Computed values

| formula | space group | theory | V/N [A^3/atom] | experiment |
|---|---|---|---|---|
| Pd2ZrGa | Fm-3m | optB86b-vdW | 16.5 | - |
| PbFeO(BO$_3$) | Pnma | r2SCAN+U | 12.7 | volume = 12.39 Å³/atom (293 K, diffraction) |
| CaC2-type lutetium dicarbide | I4/mmm | r2SCAN+D4 | 12.6 | - |
| orthorhombic silver metaniobate | Pbcm | GGA-PBE | 12.6 | volume = 12.15 Å³/atom (292 K, diffraction) |
| C54 titanium disilicide | - | PET-MAD (a learned potential that was trained on r2SCAN), at its own relaxed structure and not DFT's | 13.8 | volume = 14.14 Å³/atom (diffraction) |
| tetragonal lanthanum oxide chloride | P4/nmm | HSE | 19.5 | volume = 19.47 Å³/atom (293 K, diffraction) |
| RhPb | P6/mmm | SCAN | 20.7 | volume = 20.61 Å³/atom (diffraction) |
| rutile (titanium(IV) oxide) | - | GGA-PBEsol | 10.3 | volume = 10.40 Å³/atom (diffraction) |
| 1T-stannic selenide | - | HSE | 29.3 | volume = 25.73 Å³/atom (diffraction) |
| beta-palladium monohydride | - | r2SCAN+rVV10 | 8.5 | volume = 8.12 Å³/atom (diffraction) |
| Ga$_4$SnS$_7$ | Pc | r²SCAN | 23.5 | volume = 22.91 Å³/atom (293 K, diffraction) |
| D023 hafnium trialuminide | - | MS2 | 16.8 | - |
| long-period superstructure ε-Cu$_3$Sn | - | SCAN | 13.9 | volume = 14.29 Å³/atom (293 K, diffraction) |
| Li$_2$SO$_4$·H$_2$O | P2$_1$ | GGA-PBE | 10.8 | volume = 10.33 Å³/atom (diffraction) |
| BaHo$_2$CuO$_5$ | Pnma | r2SCAN+D4 | 13.4 | volume = 13.67 Å³/atom (diffraction) |
| helvite (Be$_3$Mn$_4$Si$_3$O$_{12}$S) | - | r2SCAN+U | 12.4 | volume = 12.14 Å³/atom (diffraction) |